Computed values

CHGNet 0.3.0 (machine-learned potential) predicts that potassium metatantalate (space group Pm-3m) (-1.2% biaxial strain in the (001) plane) has a V/N of 12.8 A^3/atom. Experimentally, unstrained KTaO3 (Pm-3m) has a volume of 12.69 Å³/atom (298 K, diffraction).